Crystal, Symmetry, Functional, Result, lab value
orthorhombic ZrNb2C2, "Immm, No. 71", AM05, density of states within about 0.2 eV of the Fermi energy 0.314 states/eV per atom, -
AlB2-type CrB2, P6/mmm, DFT-HSE06, density of states within about 0.2 eV of the Fermi energy 0.172 states/eV per atom; spin polarisation near the Fermi level 9.31 %; largest local magnetic moment (spin contribution) 2.457 μB, "ordered moment 0.5 μB (hexagonal C32 (AlB2-type), single crystal, for Cr, neutron scattering)"